DFT results

When B3NAs2 (Imm2) is calculated with GGA-PBEsol, the volume is 10.7 Å³ per atom.
When Co3PdFe2 (P3m1) is calculated with MACE-MPA-0 (machine-learned potential), the bulk modulus is 174 GPa.
When PbSnSe2 (P4/mmm) is calculated with PET-OMat-S (machine-learned potential), the shear modulus (Hill average) is 22.56 GPa, the Young's modulus (Hill average) is 58.28 GPa, the elastic constant C11 is 75.45 GPa, the elastic constant C12 is 50.87 GPa, the elastic constant C13 is 13.32 GPa and the elastic constant C33 is 113.8 GPa.
When AlBP2 (P-3m1) is calculated with optB88-vdW, the density of states within about 0.2 eV of the Fermi level is 0.320 states/eV per atom.
When TiZrSi2O8 (I-4m2) is calculated with MACE-MPA-0 (machine-learned potential), the volume is 10.7 Å³ per atom.
When rutile-type nickelous fluoride (-1.6% biaxial strain in the (001) plane) is calculated with GGA-PBEsol, the calculated band gap is 1.13 eV. As measured, unstrained NiF2 (P42/mnm) has a band gap of 9.0 eV.
We ran GGA-PBEsol on half-Heusler DyPtBi and found that its bulk modulus is 89 GPa.
We ran DFT-LDA on WMoN2 (Pmm2) and found that its formation energy is -0.64 eV per atom.
When TiNbAlC (P-6m2) (+1% biaxial strain in the (0001) plane) is calculated with GGA-PBEsol, the calculated band gap is 0.00 eV.
We ran GGA-PBE on Li2TaNbO6 (Amm2) (+4.5% biaxial strain in the (100) plane) and found that its lattice constant a is 5.562 Å, its lattice constant b is 6.934 Å, its lattice constant c is 7.977 Å, its density is 4.143 g/cm³, its mean distance to the nearest neighbour is 1.928 Å and its shortest distance from Li to its first shell of neighbours is 2.034 Å.
We ran PBEsol+SOC on a sheet of TiMo3Se4Te4 (on the lattice of Hf3TiSe4Te4) (remark: doubtful) and found that its electron affinity is 5.13 eV.
We ran GGA-PBEsol on zinc-blende CdS (F-43m) and found that its calculated smallest direct gap is 1.002 eV. Experiment gives it a band gap of 2.42 eV (sphalerite, 298 K).
When Sn8Se7Te (C2/m) is calculated with rev-vdW-DF2 (remark: doubtful: it includes the strain energy of another functional's geometry), the formation energy is -0.46 eV per atom.
We ran SevenNet-l3i5 (machine-learned potential) on Hf2Au (I4/mmm) and found that its volume is 20.6 Å³ per atom. Measurements on it find a volume of 20.19 Å³/atom (diffraction).
When Cu3Au-type PdAu3 is calculated with GGA-PBEsol, the bulk modulus is 183 GPa.
We ran MACE-MPA-0+D3(BJ) (machine-learned potential) on a freestanding sheet of BiSbSTe2 (+3% biaxial strain in its plane) (remark: without LO-TO splitting) and found that its highest zone-center phonon is 261 cm⁻¹.
We ran GGA-PBEsol on HfZrNi2Al2 (Amm2) (+1% biaxial strain in the (001) plane) and found that its volume is 15.6 Å³ per atom.
We ran GGA-PBEsol on InAlBi2 (R3m) and found that its volume is 34.9 Å³ per atom.
We ran GGA-PBEsol on cubic strontium zirconium trioxide (Pm-3m) and found that its bulk modulus is 165 GPa. Experiment gives SrZrO3 (Pnma) a bulk modulus of 157 GPa (powder, quoted from McKnight et al. and Knight and Bull).
We ran GGA-PBE on RuCo3Si8 (C2/m) and found that its calculated band gap is 0.00 eV.
We ran optB88-vdW on rock salt germanium(II) selenide and found that its volume is 23.7 Å³ per atom. When GeSe (Pnma) is measured, the volume is 22.57 Å³/atom (diffraction).
We ran PBE+D3(BJ) on zirconium(III) chloride (ZrCl3) (P63/mcm) (-1.2% biaxial strain in the (10-10) plane) (remark: doubtful: the average over energy may be far from the value at the Fermi level itself, and can even change the other way) and found that its density of states within about 0.2 eV of the Fermi level is 0.376 states/eV per atom.
We ran WC on cubic Mn3Ga (Fm-3m) (spins alternating (110) planes) and found that its density of states within about 0.4 eV of the Fermi level is 1.126 states/eV per atom, its largest spin moment on one atom is 2.064 μB and its energy relative to the ferromagnetic start is -39.05 meV per Mn atom. Measurements on Mn3Ga (D0_22, I4/mmm) find an ordered moment of 3.29 μB (for Mn, 2b site, total magnitude, tilted 21 deg from c-axis, neutron diffraction).
When Fe3Co3S8 (R-3m) is calculated with DFT-LDA, the magnetic moment is 0.26 μB per atom.
When BaAl2ZrO6 (R32) (at 4 GPa) is calculated with PET-OMAD-S (machine-learned potential), the volume is 10.6 Å³ per atom.
When Al2AsSb (R3m) (+1% uniaxial strain along [11-20]) is calculated with r²SCAN (remark: without LO-TO splitting), the highest zone-center phonon is 360 cm⁻¹.
When bismuth manganese trioxide (BiMnO3) (Pm-3m) is calculated with r2SCAN+rVV10, the volume is 11.5 Å³ per atom.
When ScInGaN3 (P3m1) is calculated with GW (G0W0@PBEsol), the calculated band gap is 2.47 eV.
We ran GGA-PBE on HfGeSi2O8 (I-4m2) and found that its electron effective mass is 0.35 electron masses.
We ran PBE+D3(BJ) on MoTaS2Se2 (P3m1) and found that its formation energy is -0.91 eV per atom.
We ran GGA-PBEsol on cadmium(II) telluride (CdTe) (I-4m2) (remark: doubtful) and found that its mean distance to the nearest neighbour is 2.947 Å.
When ZnFeAlO4 (Imma) is calculated with PBE+U, the formation energy is -2.38 eV per atom.